formula, symmetry, system, functional, remark, result, experimental value
GeSb2S4, -, "sheet, -2.4% uniaxial strain in its plane, at right angles to a shortest lattice vector", DFT (LDA), doubtful, electron affinity 5.17 eV, -
orthorhombic F3 Li2 Na1, Immm, -, SevenNet-l3i5 (machine-learned potential), -, lowest optical phonon at the zone centre (negative if imaginary) -39.31 cm⁻¹, -
hexagonal C2 Nb3, P63/mmc, -, DFT-r2SCAN, -, density 7.488 g/cm³; mean distance to the nearest neighbour 2.175 Å; lattice constant a 3.174 Å; lattice constant c 15.39 Å; mean distance from the Nb site to its first shell of neighbours 2.211 Å, -
Al2O3, R3m, -, DFT-PBEsol, -, shear modulus (Hill average) 111.5 GPa; Young's modulus (Hill average) 286.7 GPa; energy relative to the C2/m structure 71.66 meV/atom; Poisson's ratio (Hill average) 0.286; longitudinal speed of sound in a polycrystal 10.01 km/s, "Al2O3 (R-3c): Poisson's ratio = 0.22 (ceramic, sintered); Al2O3 (phase not stated): Young's modulus = 390 GPa (298 K), longitudinal speed of sound = 10810 m/s (ceramic, 99.9% pure, acoustic microscopy pulse echo); Al2O3 (α, R-3c): shear modulus = 150 GPa (long fibre, about 10 um diameter)"
orthorhombic Ge2 Pd1 Pt5 Si1, Amm2, -, DFT-PBEsol, -, density of states within about 0.2 eV of the Fermi level 0.220 states/eV per atom, -
orthorhombic ordered Zr0.125Ti0.875Si, Pmmm, -, DFT-r2SCAN, -, volume 14.9 Å³ per atom, -
cubic Mo3 Ti1, Pm-3n, -, EAM (force field), -, lowest optical phonon at the zone centre (negative if imaginary) 160.6 cm⁻¹, -
hexagonal S2 W1, P63/mmc, -, PBE+D3(BJ), -, static dielectric constant 11.7, -
tetragonal ordered Sc0.4Ga0.4Al0.2N, I-4m2, -, PET-OMAD-S (machine-learned potential), -, lowest optical phonon at the zone centre (negative if imaginary) 98.62 cm⁻¹, -
hexagonal Pb1 Te2 Zn1, P-6m2, -, PBE+D3(BJ), -, calculated band gap 0.34 eV, -
monoclinic Cu1 Zr1, Cm, biaxially strained by -2% in the (100) plane, PET-OMAD-S (machine-learned potential), -, volume 16.7 Å³ per atom, -
CeTe3, -, sheet, r2SCAN+rVV10, -, largest spin moment on one atom 0.839 μB, -
Mo1 S1 Se1, -, "two-dimensional crystal, uniaxially strained in-plane by +1.6%, normal to a shortest lattice vector, remaining dimensions unchanged", Stillinger-Weber (force field), -, "energy relative to the unstrained cell 2.399 meV/atom; uniaxial stress, positive in tension 1.583 N/m", -
wurtzite InP, -, -, revPBE, -, hole mass (harmonic mean over directions) 0.114 m_e, "InP (P63mc): hole mass = 0.25 m_e (nanostructure, in the basal plane, magneto-photoluminescence up to 29 T)"
rhombohedral Ag1 F4 Sc1, R-3m, using the NaScF4 cell parameters, DFT-PBE, without LO-TO splitting, highest zone-center phonon frequency 484 cm⁻¹, -
cubic BP, -, -, DFT (LDA), doubtful: it includes the strain energy of another functional's geometry, energy relative to the wurtzite structure -11.75 meV/atom, -
Ni2AsBi, P-6m2, -, DFT-PBEsol, -, calculated band gap 0.00 eV, -
Ba3SrTa2O9, P-3m1, -, GLLB-SC, doubtful, hole mass (harmonic mean over directions) 1.942 m_e, -
orthorhombic Ba1 O3 Pb1, Imma, uniaxial strain ∥ [100]: -1.5%, DFT-PBE, doubtful: the gap is so narrow that the bands may be inverted, hole mass (harmonic mean over directions) 2.334 m_e, -
tetragonal Cu2 In2 Sb1 Sn1, P-4m2, biaxially strained by +1.5% in the (001) plane, DFT-PBE, -, density of states within about 0.2 eV of the Fermi level 0.328 states/eV per atom, -
orthorhombic Ge1 Si2, Imma, -, DFT-PBEsol, -, volume 20.9 Å³ per atom, -
tetragonal Al1 Bi1 La2 O6, P4/mmm, -, DFT-PBE, doubtful: it includes the strain energy of another functional's geometry, formation energy -2.18 eV per atom, -
WSnSe4, Pmn21, -, LAK, doubtful: it includes the strain energy of another functional's geometry, formation energy -0.21 eV per atom, -
cubic Ge3 N4, I-43d, "biaxially strained by +1.5% in the (111) plane, cell otherwise fixed", PET-OMAD-S (machine-learned potential), -, "energy relative to the unstrained cell 7.240 meV/atom; mean in-plane stress, positive in tension 6.649 GPa", -
trigonal As2 Mg4 O9, P-3c1, biaxially strained by -2.4% in the (0001) plane, DFT-PBE, -, volume 9.8 Å³ per atom, -
orthorhombic Ba2 Bi1 O6 Ta1, Pmm2, -, DFT-PBE, -, lattice constant a 4.079 Å; lattice constant b 8.041 Å; lattice constant c 5.573 Å; density 6.910 g/cm³; mean distance to the nearest neighbour 2.140 Å, -
monoclinic Ag1 Hg1 Pd2, C2/m, biaxially strained by +1% in the (010) plane, DFT-PBE, -, "density of states at the Fermi level 0.485 states/eV per atom; energy relative to the unstrained cell 1.866 meV/atom; mean in-plane stress, positive in tension 1.710 GPa", -
AgAu2, Cmcm, -, revTPSS, -, density of states within about 0.2 eV of the Fermi level 0.293 states/eV per atom, -
monoclinic ordered Hf0.25Ti0.75O2, P2, biaxially strained by +1% in the (001) plane, DFT-r2SCAN, -, lattice constant a 4.687 Å; lattice constant b 5.622 Å; lattice constant c 4.939 Å; density 5.743 g/cm³; mean distance to the nearest neighbour 1.903 Å; shortest distance from O to its first shell of neighbours 1.871 Å, -
Pb2ZrHfO6, Pmm2, -, DFT-PBE, -, hole mass (harmonic mean over directions) 0.616 m_e, -
orthorhombic Cr1 Mg2 Mo1 O8, Amm2, -, DFT-PBEsol, -, lattice constant a 6.361 Å; lattice constant b 5.618 Å; lattice constant c 8.459 Å; density 3.566 g/cm³; mean distance to the nearest neighbour 1.754 Å; shortest distance from O to its first shell of neighbours 1.616 Å, -
tetragonal ordered GaP0.5Sb0.5, P-4m2, biaxially strained by +2% in the (001) plane, HSEsol, -, calculated smallest direct gap 0.796 eV, -